DFT results

In the lab, PdAs2 (Pa-3) shows a volume of 17.87 Å³/atom (diffraction). LDA gives PdAs2 (C2/c) a mean atomic volume of 18.9 Å³ per atom.
r2SCAN+D3(BJ) predicts that monoclinic S4SnZr (P2/m, no. 10) has a mean atomic volume of 23.0 Å³ per atom.
EAM (force field) predicts that tetragonal Co2Fe2NiPt (P4/mmm, no. 123) has a mean atomic volume of 11.5 Å³ per atom.
PBEsol gives orthorhombic CoMg4Ni (C222, no. 21) a mean atomic volume of 16.6 Å³ per atom.
PBEsol gives orthorhombic Na6S2Se2Zn (Cmc21, no. 36) a mean atomic volume of 22.6 Å³ per atom.
PBEsol predicts that cubic Co6NiRuSi16 (Fm-3m, no. 225) has a mean atomic volume of 12.9 Å³ per atom.
PET-OMat-S (machine-learned potential) gives orthorhombic GePt2Si (Pmn21, no. 31) a mean atomic volume of 16.1 Å³ per atom.
In experiments on Fe3Ga (Pm-3m), the volume is 12.45 Å³/atom (diffraction). PBEsol gives L12 Fe3Ga a mean atomic volume of 11.8 Å³ per atom.
PBE predicts that tetragonal CoHfNiSi2 (I-4m2, no. 119) has a mean atomic volume of 13.5 Å³ per atom.
PBEsol predicts that cubic H4LiNa3 (Pm-3m, no. 221) has a mean atomic volume of 12.4 Å³ per atom.
PBE+U predicts that tetragonal CdMg2O4Zn (P4/mmm, no. 123) has a mean atomic volume of 10.9 Å³ per atom.
PBEsol gives HfZrO4 (P21/m) a mean atomic volume of 11.0 Å³ per atom.